According to PBEsol+DMFT, Mn3Si (Pm-3n) (fixed Mo3Si cell) has a maximum PM-phase persistent d-shell moment of 3.133 μB and a maximum instantaneous local moment of a d shell of 3.403 μB.
At the r²SCAN+D3(BJ) level, ScHI2 (R3m) (sheared by +1.5% between the [1-100] and [0001] axes) shows a harmonic mean of the directional hole effective masses of 1.071 mₑ, an E_strain of 0.125 meV/atom and a σ_shear of 0.116 GPa.
According to r²SCAN+D3(BJ), VTa2TiS8 (P2/m) (fixed HfTa2VS8 cell) has an average DOS within approximately ±0.4 eV of the Fermi level of 0.436 states/eV per atom, a DOS spin polarization near EF of 33.90 % and a maximum site-projected spin moment of 1.669 μB.
At the PBEsol level, SnHg2GeSb3P (P1) shows a maximum first-shell Sb–neighbour separation r_max of 2.850 Å.
At the PBEsol level, Pt2Fe2V (C2/m) (uniaxial strain ∥ [010]: +1%) (remark: doubtful) shows a cell length a of 8.295 Å, a cell parameter along the b axis of 3.766 Å, a unit-cell edge length c of 5.909 Å, a theoretical density of 13.94 g/cm³, a mean NN distance of 2.610 Å and a shortest bond length from Fe to its first coordination sphere of 2.608 Å.
According to r2SCAN, AgCuZnSnTe4 (Aem2) has a volume of 30.4 Å³ per atom.
At the HSE06 level, Pd2NiCo (P-6m2) shows an average DOS within approximately ±0.2 eV of the Fermi level of 0.465 states/eV per atom, a DOS spin polarization near EF of -48.17 % and a maximum site-projected spin moment of 2.068 μB.
At the CAM-B3LYP level, NaK3Cl8F4 (I4/mmm) shows a theoretical smallest direct gap of 7.221 eV.
According to PET-OMat-S (machine-learned potential), ordered Sn0.5Si2.5N4 (Pm) has a formation energy from the elements of -0.83 eV atom⁻¹.
At the SevenNet-0 (machine-learned potential) level, Zn5In2S8 (I-4m2) shows a formation energy from the elements of -0.70 eV atom⁻¹.
According to DD-r²SCANH, hexagonal β-CuCNS has a theoretical energy gap of 4.11 eV. Measurements on CuCNS (P63mc) find a band gap of 3.6 eV.
At the PBEsol level, Cu4AuU (F-43m) (remark: not the ground state) shows a DOS spin polarization near EF of 80.28 %.
According to PBEsol, Ni8ZrHfAs4 (Cmmm) (biaxially strained by +1% in the (100) plane) has an average DOS within approximately ±0.4 eV of the Fermi level of 0.716 states/eV per atom, an E_strain of 2.363 meV/atom and a direction-averaged in-plane stress σip (positive for tension) of 3.071 GPa.
At the PBEsol level, IrMo4 (I4/m) shows an average DOS within approximately ±0.2 eV of the Fermi level of 1.108 states/eV per atom, a G_VRH of 84.52 GPa, a modulus of elasticity (Hill average) of 231.2 GPa, an elastic tensor component C11 of 429.0 GPa, an elastic tensor component C12 of 187.4 GPa and an elastic tensor component C13 of 265.6 GPa.
According to evGW0@r²SCAN, C7H7NO3S (P-1) (under 6 GPa) has a theoretical smallest direct gap of 4.153 eV.
According to PBEsol, Pd2USi2 (I4/mmm) (biaxially strained by +3.6% in the (001) plane) has a volume of 16.9 Å³ per atom. In experiments on unstrained Pd2USi2 (I4/mmm), the volume is 17.67 Å³/atom (diffraction).
According to HSE06, KCN5O2 (Cc) (remark: doubtful) has a harmonic mean of the directional hole effective masses of 2.730 mₑ.
According to HSE06, Sn2Pb3Se5 (I4/mmm) (biaxially strained by +0.5% in the (001) plane) has a theoretical smallest direct gap of 0.180 eV.
According to PBEsol, Al3NiCoIrZr3 (P-62c) has a volume of 16.0 Å³ per atom.
According to r2SCAN, Ga5Cu2Ti (I4/mmm) (biaxially strained by -1% in the (001) plane) has an out-of-plane strain ε⊥ for the (001) orientation of 1.069 %.
According to SCAN+rVV10, CaHF (P4_222) has a strong-absorption onset (α = 10 μm⁻¹) of 4.188 eV, a R at 589 nm of 7.170 %, an index of refraction at 589 nm of 1.731, an imaginary refractive index (589 nm) of 0.000, an index of refraction at 193 nm of 2.096 and an imaginary refractive index (193 nm) of 0.623.
According to GW (G₀W₀@HSE06), GeC (P6_3/mmc) has a theoretical smallest direct gap of 1.192 eV.
According to HSE06+D3, alpha-O (initialized in the C2/c phase) has a maximum site-projected spin moment of 0.830 μB and a ΔE relative to C2/m of -1.89 meV/atom.
According to SevenNet-l3i5 (machine-learned potential), AlNi2 (I4/mmm) has a G_VRH of 57.62 GPa, a modulus of elasticity (Hill average) of 157.7 GPa, an elastic tensor component C11 of 246.6 GPa, an elastic tensor component C12 of 154.9 GPa, an elastic tensor component C13 of 193.2 GPa and an elastic tensor component C33 of 225.3 GPa.
At the PET-OMAD-S (machine-learned potential) level, GaAuS2 (I-42d) shows a formation energy from the elements of -0.37 eV atom⁻¹.
At the SevenNet-l3i5+D3(BJ) (machine-learned potential) level, AgSr2O2I (R-3m) shows an elastic tensor component C44 of 12.01 GPa, a Poisson's ratio (Voigt–Reuss–Hill average) of 0.354, a longitudinal sound speed in the polycrystalline material of 3.875 km/s, a transverse sound velocity vt of the polycrystalline aggregate of 1.843 km/s and a Debye characteristic temperature from elastic data of 212.2 K.
According to r2SCAN, MoNbSi2C4 (P3m1) has an average DOS within approximately ±0.2 eV of the Fermi level of 0.443 states/eV per atom, a G_VRH of 88.77 GPa, a modulus of elasticity (Hill average) of 233.4 GPa, an elastic tensor component C11 of 367.8 GPa, an elastic tensor component C12 of 130.8 GPa and an elastic tensor component C13 of 125.6 GPa.
At the PBEsol level, K2Ge2H4ICl (Pm) shows a volume of 22.6 Å³ per atom.
According to r2SCAN, HgRb2F6 (Fm-3m) (ε = +1.6% along [001], all other strain components zero) has an E_strain of -0.193 meV/atom and a σ (uniaxial, tension positive) of 0.264 GPa.
According to HSE06, NaCdInCl6 (P312) has a theoretical energy gap of 4.87 eV.
At the LDA+U level, WNa3O4 (I-42m) (remark: doubtful: a missing or small moment may come from starting with too little spin, or none) shows an average DOS within approximately ±0.2 eV of the Fermi level of 0.459 states/eV per atom.
At the r2SCAN level, Ni3Fe4 (I4/mmm) (uniaxial strain ∥ [001]: -2.4%) shows an average strain perpendicular to the loading direction of 0.931 %.